Ge4Si (Imma), -3% biaxial strain in the (001) plane
functional: GFN1-xTB (tight binding)
volume: 23.1 Å³ per atom

monoclinic TaNbO5 (P2/m, #10), -1.2% biaxial strain parallel to (001)
functional: PBEsol
volume: 16.9 Å³ per atom

orthorhombic NiGe (Pnma), +0.8% biaxial strain in the (010) plane
functional: PBE
volume: 13.8 Å³ per atom
experiment: unstrained NiGe (Pnma): volume = 13.40 Å³/atom (diffraction)

tetragonal PbGe7 (I-42m, #121)
functional: PBE
volume: 26.0 Å³ per atom

beta-copper tetraiodomercurate, +2.4% [110] uniaxial strain
functional: PBE
volume: 35.4 Å³ per atom
experiment: unstrained Cu2HgI4 (I-42m): volume = 32.45 Å³/atom (diffraction)

orthorhombic yttrium orthotantalate (Pmma, #51)
functional: PBEsol
volume: 21.9 Å³ per atom
experiment: YTaO4 (P2/c): volume = 12.25 Å³/atom (diffraction)

zinc-blende magnesium selenide (F-43m, #216)
functional: PBE
volume: 26.9 Å³ per atom

SrZn2N2 (P-3m1)
functional: PBE
volume: 13.9 Å³ per atom

tetragonal CoAu3AgCd3 (P4mm, #99)
functional: PBE
volume: 18.2 Å³ per atom

tetragonal InNaO (P4/mmm, #123), -0.75% biaxial strain parallel to (001)
functional: CHGNet 0.3.0 (machine-learned potential)
volume: 17.4 Å³ per atom

WMoN2 (P3m1), -2.4% biaxial strain in the (0001) plane
functional: PBE
volume: 9.8 Å³ per atom

tetragonal LaCd4 (I4/mmm, #139)
functional: r2SCAN
volume: 25.6 Å³ per atom